- double perovskite Ca2NiO6W: DFT-HSE06 mean atomic volume 11.5 A^3/atom; vs measured: volume 11.50 Å³/atom (diffraction)